YPb3 (Pm-3m): theory against experiment

Volume: expt.: 27.89 Å³/atom (diffraction); 28.05 Å³/atom (diffraction) | calculated: PET-OMAD-S (machine-learned potential) 27.8 Å³/atom; mBEEF 28.33 Å³/atom; DFT-PBEsol 27.74 Å³/atom; DFT-PBE 29.39 Å³/atom; r2SCAN+SOC 28.72 Å³/atom; DFT (r2SCAN) 28.71 Å³/atom; MACE-MPA-0 (machine-learned potential) 29.14 Å³/atom; r2SCAN+rVV10 28.15 Å³/atom; AM05 27.85 Å³/atom; rev-vdW-DF2 30.11 Å³/atom; DFT (LDA) 26.74 Å³/atom; vdW-DF-cx 28.31 Å³/atom; hybrid DFT (HSE06) 28.52 Å³/atom; RPBE 30.37 Å³/atom
Formation energy: expt.: -112.1 kJ/mol, or -0.2905 eV/atom (formation enthalpy, direct isoperibol calorimetry) | calculated: DFT-PBE -0.302 eV/atom; DFT (r2SCAN) -0.366 eV/atom; DFT (LDA) -0.425 eV/atom; PET-OMat-S (machine-learned potential) -0.3 eV/atom; DFT-PBEsol -0.368 eV/atom; r2SCAN+rVV10 -0.404 eV/atom; AM05 -0.339 eV/atom; optB88-vdW -0.307 eV/atom; the RPA on formation and cohesion (on PBEsol's orbitals) -0.35 eV/atom
Lattice constant a: expt.: 4.823 Å (diffraction); 4.814 Å (diffraction) | calculated: DFT-PBE 4.899 Å; DFT (r2SCAN) 4.862 Å; DFT-PBEsol 4.804 Å; DFT (LDA) 4.759 Å